Computed values

When SiGe [R-3m] (-1.5% isotropic strain within the (11-20) plane) is calculated with DFT (PBEsol) (remark: without LO-TO splitting), the highest zone-center phonon frequency is 484 cm-1. Experimentally, Si0.5Ge0.5 (diamond-type random alloy, Fd-3m) has a highest zone-centre phonon of 490 cm⁻¹ (film, 300 K, Raman scattering).

When Ru (+1% (0001) biaxial strain, out-of-plane dimension fixed) is calculated with optB88-vdW (remark: without LO-TO splitting), the highest zone-center phonon frequency is 245 cm-1.

We ran DFT (PBEsol) on 2H-SiC (remark: without LO-TO splitting) and found that its highest zone-center phonon frequency is 826 cm-1. Measurements on SiC (3-layer polytype, F-43m) find a highest zone-centre phonon of 795 cm⁻¹ (Raman).

When rock-salt SnS [Fm-3m] is calculated with PET-OMAD-S (machine-learned potential) (remark: without LO-TO splitting), the highest zone-center phonon frequency is 44 cm-1.

When PtZrS4 [C2/m] (+1.6% [001] uniaxial strain) is calculated with PET-OMAD-S+D3(BJ) (machine-learned potential) (remark: without LO-TO splitting), the highest zone-center phonon frequency is 352 cm-1.

We ran DFT (PBEsol) on MgSi2 [P-3m1] (remark: without LO-TO splitting) and found that its highest zone-center phonon frequency is 438 cm-1.

We ran PET-OMat-S (machine-learned potential) on Sn2NiAg [P-3m1] (remark: without LO-TO splitting) and found that its highest zone-center phonon frequency is 209 cm-1.

When CdSrBaAs2 [P3m1] is calculated with DFT (PBEsol) (remark: without LO-TO splitting), the highest zone-center phonon frequency is 163 cm-1.

We ran DFT-LDA on 2H-Ge (+3.6% (0001) biaxial strain, out-of-plane dimension fixed) (remark: without LO-TO splitting) and found that its highest zone-center phonon frequency is 283 cm-1. Measurements on unstrained Ge (4-layer polytype, P63/mmc) find a highest zone-centre phonon of 299 cm⁻¹ (powder, Raman).

We ran MACE-MPA-0 (machine-learned potential) on WTiHf2N4 [P2/m] (remark: without LO-TO splitting) and found that its highest zone-center phonon frequency is 530 cm-1.

We ran PET-OMat-S (machine-learned potential) on CoPtSi2Ge2 [R-3m] (remark: without LO-TO splitting) and found that its highest zone-center phonon frequency is 298 cm-1.

We ran DFT (PBEsol) on NaTl-type AlLi (+1.5% (001) biaxial strain, out-of-plane dimension fixed) (remark: without LO-TO splitting) and found that its highest zone-center phonon frequency is 356 cm-1.